When ZB indium monophosphide is calculated with r2SCAN+rVV10, the volume is 25.5 Å3/atom. In experiments on it, the volume is 25.41 Å³/atom (diffraction).
When trigonal CdSi4P4Cl2 (P-3m1, No. 164) is calculated with r2SCAN+rVV10, the volume is 21.6 Å3/atom.
We ran r²SCAN on ZnAl2Te4 (I-42m) and found that its volume is 30.9 Å3/atom.
When K4Na2Os2O11 (P4mm) is calculated with r²SCAN, the volume is 15.0 Å3/atom.
When Rb2Sr3O4 (P-3m1) is calculated with r2SCAN+U, the volume is 21.9 Å3/atom.
We ran r²SCAN on ScHfNi2 (Fm-3m) and found that its volume is 15.7 Å3/atom.
We ran GGA-PBE on tetragonal NbNi2B2C (I4/mmm, No. 139) and found that its volume is 9.8 Å3/atom.
We ran r2SCAN+U on monoclinic CoVO3(PO4) (P21, No. 4) and found that its volume is 12.7 Å3/atom.
We ran r2SCAN+rVV10 on rhombohedral Gd2NBr2 (R-3m, No. 166) and found that its volume is 23.0 Å3/atom.
We ran r²SCAN on CaLuPd6Ge (P21/m) and found that its volume is 17.6 Å3/atom.
We ran r2SCAN+rVV10 on trigonal PdPtRh2Te4 (P-3m1, No. 164) and found that its volume is 20.7 Å3/atom.
When orthorhombic Rb2Te2 (Pbam, No. 55) is calculated with r2SCAN+rVV10, the volume is 38.9 Å3/atom.
When orthorhombic CsBeF3 (Pnma, No. 62) is calculated with GGA-PBE, the volume is 19.6 Å3/atom. As measured, it has a volume of 18.54 Å³/atom (diffraction).
When epsilon-FeSi (P213) is calculated with r²SCAN, the volume is 11.0 Å3/atom.
We ran GGA-PBEsol on cubic PmPd6Bi (Fm-3m, No. 225) and found that its volume is 17.0 Å3/atom.
When tetragonal Li3VS4 (I-42m, No. 121) is calculated with GGA-PBE, the volume is 20.9 Å3/atom.
When triclinic K2Pt5Br12 (P-1, No. 2) is calculated with r2SCAN+rVV10, the volume is 28.4 Å3/atom.
We ran r²SCAN on hexagonal UPt2B (P6222, No. 180) and found that its volume is 17.0 Å3/atom.
We ran r²SCAN on Zr5Al3 (P63/mcm) and found that its volume is 20.9 Å3/atom.
We ran r²SCAN on tetragonal GaNbO4 (gallium orthoniobate) (P-421m, No. 113) and found that its volume is 10.8 Å3/atom. Experimentally, GaNbO4 (C2) has a volume of 12.59 Å³/atom (diffraction).
When cubic Rb2AgCuF6 (Fm-3m, No. 225) is calculated with r²SCAN, the volume is 15.2 Å3/atom.
We ran r²SCAN on tetragonal FeRuAl2 (I4/mmm, No. 139) and found that its volume is 12.8 Å3/atom.
We ran r²SCAN on cubic LiNiZnAl (F-43m, No. 216) and found that its volume is 12.3 Å3/atom.
We ran r2SCAN+rVV10 on tetragonal CsAuBr2Cl (I4/mmm, No. 139) and found that its volume is 31.9 Å3/atom.